{"formula": "HfNb3O8 (hafnium niobium oxide)", "sg": "Pmmm", "case": "(001)-plane biaxial strain: +1.6%", "xc": "PBE", "calculated band gap [eV]": 0.00}
{"formula": "Pt-Ni compound PtNi7", "sg": "C2/m", "xc": "LDA", "calculated band gap [eV]": 0.00}
{"formula": "Al3B5As8", "sg": "Cm", "xc": "r2SCAN+D4", "calculated band gap [eV]": 0.00}
{"formula": "Sr2ZrTiO6 (strontium zirconium titanium oxide)", "sg": "Pmm2", "xc": "HSE06", "calculated band gap [eV]": 3.87}
{"formula": "GeAs2S2Te2", "sg": "Cm", "case": "under 6 GPa", "xc": "LDA", "calculated band gap [eV]": 0.00}
{"formula": "Nb4CN3", "sg": "P-3m1", "xc": "PBE", "calculated band gap [eV]": 0.00}
{"formula": "Hf2TeSeS2", "case": "atomically thin sheet, under an in-plane biaxial strain of +0.5%", "xc": "LDA", "calculated band gap [eV]": 0.58}
{"formula": "cubic LaAlO3", "sg": "Pm-3m", "case": "+1.6% biaxial strain in the (001) plane", "xc": "GW (G0W0@PBE)", "calculated band gap [eV]": 4.52, "expt.": "unstrained LaAlO3 (R-3c): band gap = 5.6 eV (single crystal, optical measurement)"}
{"formula": "Cs2NaScI6 (cesium sodium scandium iodide)", "sg": "Fm-3m", "xc": "WC", "calculated band gap [eV]": 2.22, "expt.": "optical gap = 3.1 eV (powder, diffuse reflectance)"}
{"formula": "PbFCl-type SrFCl", "xc": "PBE0@PBE", "calculated band gap [eV]": 8.12}
{"formula": "Li-Mg compound LiMg2", "sg": "P63/mmc", "case": "[0001] axis strained uniaxially by +1%", "xc": "PBEsol", "calculated band gap [eV]": 0.00}
{"formula": "In5AlN6 (indium aluminum nitride)", "sg": "P31m", "xc": "LDA", "calculated band gap [eV]": 0.36}
{"formula": "MgTaNbO6", "sg": "P42nm", "case": "+2.25% biaxial strain in the (001) plane", "xc": "HSE06@PBE", "calculated band gap [eV]": 4.33}
{"formula": "NiSi3P4", "sg": "I-42m", "xc": "PBEsol", "calculated band gap [eV]": 0.27}
{"formula": "Sc2AlN3 (scandium aluminum nitride)", "sg": "Immm", "case": "(001)-plane biaxial strain: -0.5%", "xc": "HSE06", "calculated band gap [eV]": 1.54}
{"formula": "scheelite-type YVO4", "sg": "I41/a", "xc": "MS2", "calculated band gap [eV]": 3.06, "expt.": "YVO4 (I41/amd): band gap = 3.8 eV"}